r2SCAN+U predicts that alpha-MnO₄S has a formation energy of -1.85 eV per atom. Experiment gives it a formation enthalpy of -1066 kJ/mol (powder, 298.15 K, calorimetry). DFT-r2SCAN predicts that Al₃B₂ (Pmmm) (no spin) has a volume of 11.3 Å³ per atom. DFT-r2SCAN gives Cu₂NiZr (Pmc2₁) a density of 8.32 g/cm³, an energy above competing phases of 43 meV/atom, a cohesive energy of 4.77 eV/atom and a states at Fermi level of 0.53 per eV per atom. DFT-r2SCAN gives N₂Sc₄Zr (P6₃/mmc) a volume of 16.9 Å³ per atom. r2SCAN0 gives F₁₈H₃Li₂NaTi₃ (P1) a volume of 12.6 Å³ per atom. DFT-r2SCAN predicts that AgO₅SmU (P4/nmm) (remark: 4f moments left out) has a largest atomic moment of 1.19 μB, a magnetisation of 0.00 T, a size of the spin polarisation at Fermi level of 0.00 % and a lead of parallel spins over the best other order of -18 meV per magnetic atom. DFT-r2SCAN predicts that CoGa₂Mn₃ (Cmmm) has a largest atomic moment of 3.58 μB, a magnetisation of 1.76 T, a size of the spin polarisation at Fermi level of 8 % and a lead of parallel spins over the best other order of 43 meV per magnetic atom. r2SCAN+U gives a (112̄0)-oriented Fe₂Ge₃H₃KO₁₁ surface (P6₃/m) a surface energy of 1.04 J/m². DFT-r2SCAN predicts that As₂PtY₂ (P6₃mc) (species: As) has an energy to give off solid As of 0.92 eV per As atom and a mass that the first step gives off as As of 4.8 %. r2SCAN+rVV10 predicts that CrO₅Pb₂ (C2/m) has a magnetic moment of 0.00 μB per atom. DFT-r2SCAN predicts that Mn₄MoRu₃ (P6̄m2) (remark: the magnetic order is undecided) has a largest atomic moment of 3.59 μB, a magnetisation of 0.01 T, a size of the spin polarisation at Fermi level of 18 % and a lead of parallel spins over the best other order of -221 meV per magnetic atom. DFT-r2SCAN predicts that BC₂Ta₃ (Pmmm) has a shear modulus of 199.2 GPa and a Young's modulus of 494 GPa. r2SCAN+rVV10 predicts that GeNbO₅Sb (P2₁) has a volume of 13.8 Å³ per atom. DFT-r2SCAN predicts that Ba4Lu2O4(O2)3 (C2/m) has a volume of 16.1 Å³ per atom. r2SCAN+D4 predicts that AsSeZr (Immm) has a density of 6.63 g/cm³, an energy above competing phases of -19 meV/atom and a states at Fermi level of 0.13 per eV per atom. DFT-r2SCAN gives Al₅Be₂₀Mn₃Ni₂ (R3m) a formation energy of -0.21 eV per atom.